NbV2Si6 (C222); RPBE (remark: doubtful: it includes the strain energy of another functional's geometry); ΔHf: -0.45 eV atom⁻¹
hexagonal W6AlSiC4 (P-6m2), ε_[1-100] = +2%, uniaxial; DFT-PBEsol; average volume per atom: 12.2 Å³ per atom
LaNbO4 (Cmmm); DFT-PBEsol; ΔHf: -3.00 eV atom⁻¹
orthorhombic ZrGe2SiO8 (Imm2), pressure: 4 GPa; DFT-r2SCAN; theoretical Eg^dir: 2.864 eV
zinc-blende GaP (F-43m); RPBE; theoretical Eg^dir: 1.497 eV [experiment: smallest direct gap 2.8 eV (zincblende, 0 K)]
TaAl3 (I4/mmm); DFT-PBEsol; N(E) within ~0.2 eV of EF: 0.394 states/eV per atom
Sn2GeSi (Pmm2), +2% biaxial strain in the (001) plane; DFT (LDA); wavenumber of the lowest-lying optical phonon at the Brillouin zone centre (negative if imaginary): 52.86 cm-1
rhombohedral SrNi3VO8 (R-3m); PBE+U; largest local spin magnetic moment μ_spin: 1.340 Bohr magnetons
orthorhombic AgGaSeS (I212121), biaxially strained by -1% in the (001) plane; DFT-PBEsol; directionally averaged hole effective mass (harmonic mean): 0.222 m0; E_strained − E_unstrained: 0.941 meV/atom; average in-plane stress (σxx + σyy)/2 (tensile > 0): -0.617 GPa
tetragonal ordered CuGa0.5Al0.5Se2 (I-4), ε_[001] = -1%, uniaxial; DFT-PBE; average volume per atom: 22.4 Å³ per atom
rhombohedral V2WNb2C5 (R-3m); PET-OMAD-S (machine-learned potential); elastic stiffness c44: 182.8 GPa; Poisson's ratio (Voigt–Reuss–Hill average): 0.283; longitudinal sound velocity vl (polycrystalline): 7.517 km/s; speed of sound (shear waves, polycrystal): 4.136 km/s; Debye temperature (elastic): 637.7 K
Mn2ZnAl (P4/mmm), +0.75% shear strain between [110] and [001]; DFT-PBE; total magnetic moment per atom: 1.26 μB per atom
inverse Heusler Mn2CoAl (F-43m), +2.4% biaxial strain in the (001) plane; PBE0 (remark: doubtful); theoretical band gap Eg: 0.00 eV
ordered Sn0.5Ge0.5Se, sheet, isotropic in-plane strain of +3%; DFT (LDA); conduction band minimum below the vacuum level: 4.15 eV
tetragonal ordered Zr0.5Ti0.5O2 (P4/mmm); HSEsol; theoretical Eg^dir: 2.915 eV [experiment: Zr0.5Ti0.5O2 (alloy, Pbcn): band gap 3.65 eV (diffuse reflectance at room temperature)]
orthorhombic AlB3N3As (Pmm2); PBE+D3(BJ); theoretical band gap Eg: 0.00 eV
trigonal In4Ga4N3As5 (P3m1); MACE-MPA-0 (machine-learned potential) (remark: without LO-TO splitting); top zone-centre optical mode: 658 cm-1
hcp Re, pressure: 10 GPa; DFT-r2SCAN; volumetric change: -2.357 %
Rb2V6O13 (C2/m); PBE+U; ΔHf: -2.44 eV atom⁻¹
trigonal CoZnO2 (P3m1); DFT-PBEsol (remark: doubtful); N(E) within ~0.4 eV of EF: 0.549 states/eV per atom; electron spin polarization in an energy window around EF: -70.45 %
trirutile MgTa2O6, uniaxial [001] strain of +1.6%, laterally clamped; HSE06@PBE; theoretical Eg^dir: 4.794 eV [experiment: unstrained MgTa2O6 (P42/mnm): band gap 4.28 eV (absorption edge in optical transmission)]
nickeline (NiAs) (P63/mmc), started as P63/mmc; SevenNet-l3i5 (machine-learned potential); relative total energy (Cmc21 phase taken as zero): 0.000 meV/atom
orthorhombic La2InAl2Sb (Imm2), -3% (001) biaxial strain, out-of-plane dimension fixed; PET-OMat-S (machine-learned potential); E_strained − E_unstrained: 20.34 meV/atom; average in-plane stress (σxx + σyy)/2 (tensile > 0): -4.339 GPa
orthorhombic ordered Hf0.25Ti0.75Se2 (Cmmm); DFT-PBEsol; average volume per atom: 20.5 Å³ per atom
rocksalt TaC; DFT (LDA); density of states at the Fermi level: 0.310 states/eV per atom; mean Fermi speed: 9.924 10⁵ m/s
Zr3N (P6322), on the lattice of Zr3C; DFT-PBEsol; N(E) within ~0.2 eV of EF: 0.651 states/eV per atom
monoclinic CdSnW2O8 (P2); SevenNet-0 (machine-learned potential) (remark: without LO-TO splitting); top zone-centre optical mode: 807 cm-1
rhombohedral ordered Sn1.5Ge1.5As4 (R-3m); DFT-PBE; average volume per atom: 25.5 Å³ per atom
orthorhombic ordered In0.5Al0.5As0.5P0.5 (Pmm2), biaxially strained by -3% in the (001) plane; PBE0; theoretical band gap Eg: 2.19 eV
B1 LiCl, biaxially strained by -1% in the (001) plane; PBE+D3(BJ); average volume per atom: 15.7 Å³ per atom [experiment: unstrained LiCl (Fm-3m): volume 17.00 Å³/atom (diffraction)]
trigonal LaLuO3 (P3m1); WC; ΔHf: -3.66 eV atom⁻¹
tetragonal ordered PbZr0.5Ti0.5O3 (P4/mmm); revTPSS; theoretical band gap Eg: 1.68 eV